* TiZrVS₆ (P3m1), in the unit cell of HfZrVS₆: r2SCAN+rVV10 largest local spin magnetic moment μ_spin 1.342 Bohr magnetons
* MgCN₂ (magnesium carbodiimide) (R3̄m), (112̄0) biaxial strain, ε = -1.5%: r2SCAN mean atomic volume 10.7 Å³ per atom
* MnAu₂ (I4/mmm): r2SCAN mean atomic volume 16.7 Å³ per atom
* C₆H₈B₂O₄ (P1̄): r2SCAN+rVV10 (remark: doubtful) m_h* (harmonic average over directions) 1.694 m0
* NaSr₂Fe₂N₃ (Cc): PBEsol largest local spin magnetic moment μ_spin 1.875 Bohr magnetons
* MoSe₂ (molybdenum(IV) selenide) (P6̄m2), under an applied pressure of 2 GPa: AK13 (remark: doubtful) m_e* 0.77 m0; vs lab value: MoSe2 (1H monolayer, P63/mmc): electron mass 0.8 m_e (monolayer, temperature dependence of Shubnikov-de Haas oscillation amplitude)
* LiBa4Bi3O12 (Im-3m), +1% uniaxial strain along [111]: B3PW91 calculated smallest valence-to-conduction band gap at the same k-point 2.370 eV
* ScInTe₃ (Cmc2₁), ε_[100] = -1.5%, uniaxial: rev-vdW-DF2 elastic strain energy 1.200 meV atom⁻¹, tension-positive uniaxial stress -0.771 GPa
* CsTcI6 (R-3m): LDA lowest zone-center optical phonon frequency (negative if imaginary) -31.39 1/cm
* YNi₂C₂ (Fddd): HSE06 calculated energy band gap 0.00 eV
* NaFeClBr₃ (P1), in the unit cell of AgFeClBr₃: r2SCAN net magnetization 0.00 μB/atom
* PdSe₂ (palladium diselenide) (C2/m): HSE06 calculated energy band gap 0.00 eV; vs lab value: PdSe2 (Pbca): band gap 0.4 eV (thermal gap)
* Ti3Mn2Pd (P4/mmm): MACE-MPA-0 (machine-learned potential) E_form -0.46 eV/atom
* HfTiVTe6 (P3m1): r2SCAN+rVV10 electronic density of states near the Fermi level (within about 0.2 eV) 0.510 states/eV per atom, spin polarization near E_F 45.25 %, largest local spin magnetic moment μ_spin 1.713 Bohr magnetons
* La₂GaTe (P4/mmm): PBEsol (remark: without LO-TO splitting) top zone-centre optical mode 164 1/cm
* Zr₃Co₂Cu₃ (P6̄2m), [0001] axis strained by -2.25%, remaining dimensions unchanged: r2SCAN electronic density of states near the Fermi level (within about 0.2 eV) 0.797 states/eV per atom, elastic strain energy 4.773 meV atom⁻¹, tension-positive uniaxial stress -4.628 GPa